DFT results

DFT-HSE06 gives the (001) facet of rocksalt tin(II) selenide (Fm-3m) (12.1 Å film) a VBM depth below vacuum of 4.39 eV. Measurements on SnSe (orthorhombic (GeS-type, Pnma)) find an ionisation energy of 4.92 eV ((100) face, XPS secondary cut-off).
DFT-PBEsol gives a (010)-oriented slab of Cl1 K1 O3 (about 8 Å thick) a VBM depth below vacuum of 6.64 eV.
revPBE+D3(BJ) gives the (11-20) surface of MgCd2ZnS4 (P3m1) (4.0 Å film) a VBM depth below vacuum of 6.32 eV.
r2SCAN+rVV10 predicts that the (001) surface of ZrTiO4 (P21) (5.1 Å film) has a VBM depth below vacuum of 4.68 eV.
DFT-PBEsol gives the (11-20) facet of Ge2 Pb1 Si1 (P3m1) (8.3 Å film) a VBM depth below vacuum of 4.65 eV.
PBE+D4 gives a 2D sheet of Bi1 I2 S2 Sb1 (Pmn21) (1 layer) a VBM depth below vacuum of 5.55 eV.
PBEsol+SOC gives the (0001) facet of trigonal tellurium (6.0 Å film) a VBM depth below vacuum of 5.60 eV. Experimentally, Te (P3121) has an ionisation energy of 4.9 eV (photoemission threshold).
DFT-PBEsol predicts that a 2D sheet of Al1 Ga3 S2 Se2 (remark: doubtful) has a VBM depth below vacuum of 5.82 eV.
PBE+D3(BJ) gives the (110) surface of AlN (F-43m) (13.8 Å film) a VBM depth below vacuum of 5.51 eV. Experimentally, AlN (P63mc) has an ionisation energy of 9.5 eV (air-exposed epitaxial film, unchanged after sputter and anneal, synchrotron ARUPS).
revPBE+D3(BJ) predicts that the (11-20) facet of B4 magnesia (8.3 Å film) has a VBM depth below vacuum of 5.26 eV. Measurements on MgO (Fm-3m) find an ionisation energy of 9.1 eV (UPS).
PBE+D3(BJ) gives the (11-20) facet of wurtzite tin carbide (10.7 Å film, hydrogen-capped) a VBM depth below vacuum of 4.48 eV.
HSE06@PBE gives the (100) surface of GaAl2As3 (I-4m2) (8.1 Å film) a VBM depth below vacuum of 5.63 eV.
DFT-PBE predicts that the (11-20) surface of Zn3SSe2 (P3m1) (4.0 Å film) has a VBM depth below vacuum of 5.93 eV.
DFT-PBE gives a 2D sheet of ordered SnS0.5Se0.5 (remark: doubtful) a VBM depth below vacuum of 4.34 eV.
DFT-PBEsol predicts that the (110) surface of rock-salt PbSe (Fm-3m) (15.4 Å film) has a VBM depth below vacuum of 4.48 eV.
HSE06@PBE gives the (11-20) facet of ordered In0.5Al0.5N (R3m) (8.3 Å film) a VBM depth below vacuum of 5.93 eV.
DFT-PBEsol predicts that the (11-20) surface of AgCrS2 (R3m) (6.9 Å film) has a VBM depth below vacuum of 4.81 eV.
DFT-PBE predicts that a (110)-oriented slab of aluminum arsenide (AlAs) (about 10 Å thick) has a VBM depth below vacuum of 5.33 eV.
DFT (LDA) gives a 2D sheet of Bi3 Sb1 Se2 Te4 (remark: doubtful) a VBM depth below vacuum of 5.57 eV.
r2SCANh predicts that the (11-20) facet of delafossite copper indium oxide (9.9 Å film) has a VBM depth below vacuum of 4.94 eV.
DFT-r2SCAN predicts that the (101) facet of rutile germanium oxide (12.1 Å film) has a VBM depth below vacuum of 7.64 eV.
vdW-DF-cx gives the (010) surface of Na2SeO4 (Fddd) (5.2 Å film) a VBM depth below vacuum of 6.70 eV.
TPSS predicts that the (110) surface of InN (F-43m) (16.1 Å film) has a VBM depth below vacuum of 5.04 eV.
DFT-HSE06 predicts that the (11-20) facet of ordered AlP0.75As0.25 (R3m) (7.8 Å film) has a VBM depth below vacuum of 6.13 eV.
PBE+D3(BJ) gives a 2D sheet of Sb2 Se2 Te1 (R3m) (2 layers) (remark: doubtful) a VBM depth below vacuum of 4.56 eV.
DFT-r2SCAN gives the (11-20) facet of ordered Sn0.5Ge0.5 (R-3m) (6.5 Å film, hydrogen-capped) a VBM depth below vacuum of 4.82 eV.
DFT-HSE06 predicts that the (001) facet of rocksalt scandium mononitride (Fm-3m) (11.3 Å film) has a VBM depth below vacuum of 4.10 eV.
DFT-r2SCAN gives the (110) facet of Hf1 S4 Sn1 (Imma) (10.2 Å film) a VBM depth below vacuum of 6.46 eV.
DFT-r2SCAN gives the (11-20) facet of Pb1 Se1 Sn1 Te1 (R3m) (8.8 Å film) a VBM depth below vacuum of 4.70 eV.
SCAN predicts that the (100) facet of theta-aluminium oxide (11.5 Å film) has a VBM depth below vacuum of 7.29 eV.
PBE+D3 gives the (11-20) facet of ordered Mg0.5Zn0.5O (R-3m) (6.0 Å film) a VBM depth below vacuum of 4.95 eV.
DFT-PBEsol predicts that the (11-20) surface of YScO3 (P3m1) (3.5 Å film) has a VBM depth below vacuum of 5.07 eV.